DFT results

With LDA, we obtain for the (010) surface of Ge2STe in Cm (8.0 Å slab) an ionisation energy of 5.0 eV.
Calculations on pyrite-type AuSb2 with BLYP yield a DOS near EF (about ±0.4 eV) of 0.423 states/eV per atom.
Calculations on InGaO3 in R32 with GGA-PBEsol yield an average volume per atom of 11 Å3/atom. When InGaO3 (P63/mmc) is measured, the volume is 11.42 Å³/atom (diffraction).
Calculations on BaSrPb2O6 in Imm2 with SCAN yield a computed band-gap energy of 0.5 eV.
With GGA-PBE, we obtain for the (10-10) surface of L11 PtCu (3.9 Å slab) a surface energy per unit area of 1.7 J/m^2.
Calculations on AlZr in P-6m2 with r2SCAN+rVV10 yield a DOS near EF (about ±0.4 eV) of 0.959 states/eV per atom.
With GGA-PBE, we obtain for the (001) surface of gamma-TeO2 in P212121 (8.8 Å film) an ionisation energy of 6.9 eV.
With GGA-PBE, we obtain for Pd2GeSi in Pmc21 a DOS near EF (about ±0.4 eV) of 0.289 states/eV per atom.
Calculations on the (111) surface of YTh3 in Pm-3m (5.7 Å slab) with r2SCAN+D3(BJ) (remark: doubtful) yield a DOS near EF (about ±0.2 eV) of 1.445 states/eV per atom.
Calculations on a neutral Zr-on-Ti antisite defect in ZrTiN2 in R-3m (32-atom simulation cell) with revTPSS yield a DOS near EF (about ±0.4 eV) of 0.361 states/eV per atom.
Calculations on Nb2WVO8 in Cmm2 with r²SCAN (remark: not the ground state; doubtful: it includes the strain energy of another functional's geometry) yield a formation energy from the elements of -2.6 eV/atom.
Calculations on N incorporated on the O sublattice (site 3 of 4) in K6Si2O7 in P21/c (substitution level 1/14) with r²SCAN yield an energy of substitution of 5.3 eV.
With GGA-PBEsol, we obtain for the (010) surface of Si2GeN4 in P21/m (4.4 Å film) an ionisation energy of 6.0 eV.
With GGA-PBE, we obtain for a neutral Al-site vacancy (6-fold site) in Pt2Al3 in P-3m1 (30-atom supercell, Al-rich conditions) (remark: doubtful: it includes the strain energy of another functional's geometry) a formation enthalpy of 2.2 eV.
Calculations on Al2In2BP5 in Cm with vdW-DF-C09 (remark: doubtful: the cell and its end members may not have kept one structure) yield an energy of mixing ΔE_mix (reference states: In4BP5 and Al4BP5, both in space group Cm) of 3.881 meV per atom.
With r2SCAN+D3(BJ), we obtain for MoWSe4 in P-3m1 an a-axis length of 3.301 Å and a lattice parameter c of 26.08 Å.
With GGA-PBE, we obtain for the (010) surface of FeCoB2 in P21/m (6.0 Å film) a net magnetic moment μ of 0.3 Bohr magnetons per atom.
With r2SCAN+D3(BJ), we obtain for In incorporated on the Hf sublattice in HfSnS4 in P3m1 (substitution level 1/4) an energy of substitution of 5.0 eV.
With GGA-PBEsol, we obtain for Ga3AlP2As2 in Pm an a-axis length of 5.541 Å, a lattice parameter b of 3.929 Å, a lattice parameter c of 7.865 Å, a ρ of 4.343 g/cm^3, an average nearest-neighbor distance ⟨dNN⟩ of 2.378 Å and an interaxial angle β in the conventional cell of 90.03 °.
With rSCAN, we obtain for a neutral Hf-site vacancy (6-fold site) in Hf2Zr2CN2 in R3m (28-atom simulation cell) a DOS near EF (about ±0.4 eV) of 0.438 states/eV per atom.
With GGA-PBE, we obtain for the (001) surface of HfTiN2 in Pmmn (5.3 Å film) an average nearest-neighbor distance ⟨dNN⟩ of 2.138 Å, a distance between the top and bottom atomic planes of the slab of 3.841 Å and a shortest interatomic distance d_min of 2.135 Å.
With LDA, we obtain for the (110) surface of GeSiO4 in I41md (4.3 Å slab) (remark: doubtful: it includes the strain energy of another functional's geometry) a surface energy per unit area of 1.4 J/m^2.
With GGA-PBEsol, we obtain for a neutral Br interstitial in SrHBr in P4/nmm (24-atom cell, chemical potentials of the pure elements) (remark: doubtful: a label or description may not fit the structure that was computed) a formation enthalpy of 0.9 eV.
Calculations on O incorporated on the N sublattice in In2NAs in R3m (at a (0001) biaxial strain of -2% (ordered structure's axes), site fraction 1/7) with PBE+D3(BJ) (remark: doubtful: it includes the strain energy of another functional's geometry) yield an energy of substitution of -2.3 eV.
Calculations on the (010) surface of ZrTiSi2 in Pmn21 (6.8 Å film) with GGA-PBEsol (remark: doubtful: it includes the strain energy of another functional's geometry) yield a surface energy per unit area of 2.6 J/m^2.
With GGA-PBE, we obtain for a neutral N vacancy (site 5 of 8) in Ge3Si3N8 in Pm (28-atom cell, from the pure elements) (remark: doubtful) a formation enthalpy of 2.8 eV.
Calculations on the (001) surface of Ta4C5 in I4/m (8.8 Å slab) with GGA-PBE yield a vacuum work function of 4.5 eV.
With GGA-PBEsol, we obtain for a neutral Hf-on-Nb antisite in Hf2Ti2NbN5 in R3m (40-atom cell) a DOS near EF (about ±0.4 eV) of 0.361 states/eV per atom.
With MACE-MPA-0+D3(BJ) (machine-learned potential), we obtain for a neutral Mg vacancy in MgZnO2 in P3m1 (under -1% of biaxial strain in the (0001) plane, 36-atom cell, from the pure elements) a formation enthalpy of 7.0 eV.
With LDA, we obtain for a nanosheet of Ge2SSe in P21/m (3L) an ionisation energy of 4.9 eV. When Ge2SSe (alloy, Pnma) is measured, the ionisation energy is 5.6 eV (XPS).
With r²SCAN, we obtain for a neutral N interstitial in BC2N in P2221 (under -0.8% of biaxial strain in the (010) plane, 64-atom cell) a total spin moment per cell of 1 Bohr magnetons and a maximum site-projected spin moment of 0.269 Bohr magnetons.
Calculations on a (001) film of MnP (about 9 Å thick, with B for the outermost P) with RPBE yield a net magnetic moment μ of 0.7 Bohr magnetons per atom.